First-principles data

Compound & Symmetry & Method & Remark & Static dielectric constant κ & observed \\
\hline
BiGeO₆Sb & P312 & r²SCAN & - & 24.6 & - \\
La₂O₆SrZr & R3 & r²SCAN & - & 19.1 & - \\
Fe₂O₉Se₃ & P6₃/m & r2SCAN+U and HSE06 & - & 9.8 & - \\
F₂O₆S₂Sn & P2₁/c & r2SCAN and r2SCAN+rVV10 & - & 11.3 & - \\
SSe & C2 & r2SCAN and r2SCAN+rVV10 & - & 6.5 & - \\
AgTaO(SeO3)2 & Cmcm & r2SCAN and r2SCAN+rVV10 & - & 25.1 & - \\
AlMg₁₄NiO₁₆ & Pmmm & r2SCAN+U and HSE06 & - & 20.3 & - \\
ZnSeO3 & Pbca & r²SCAN & - & 9.0 & - \\
Ba₄O₈RhSb & Cmmm & r²SCAN & - & 14.8 & - \\
NiO & Fm3̄m & PBEsol+U & - & 12.7 & static permittivity = 11.75 (298 K) \\
Ag₂S₃SnTeZn & Cm & r2SCAN and r2SCAN+rVV10 & - & 10.9 & - \\
Ni3(AsO4)2 & Cmce & r2SCAN+U and HSE06 & - & 8.0 & - \\
SeTe₂ & R3m & r2SCAN and r2SCAN+rVV10 & - & 89.3 & - \\
In3GaO6 & Ia-3 & r²SCAN & - & 11.2 & - \\
BiMg2RhO6 & R3 & r²SCAN & - & 17.9 & - \\
Ca₃F₃Se & R3̄ & r²SCAN & - & 10.8 & - \\
CaGeHfO₅ & C2/c & r²SCAN & has imaginary modes & 21.5 & - \\
AsNSrZn₂ & Cmcm & r²SCAN & - & 52.3 & - \\
MgO₅Ti₂ & P2₁ & r²SCAN & - & 22.8 & MgO5Ti2 (Cmcm): static permittivity = 17.4 (powder, microwave dielectric measurement) \\
perovskite F₃RbV & - & r2SCAN+U and HSE06 & - & 5.5 & - \\
B₆O₁₈RhSr₆Y & R3̄ & r²SCAN & - & 10.2 & - \\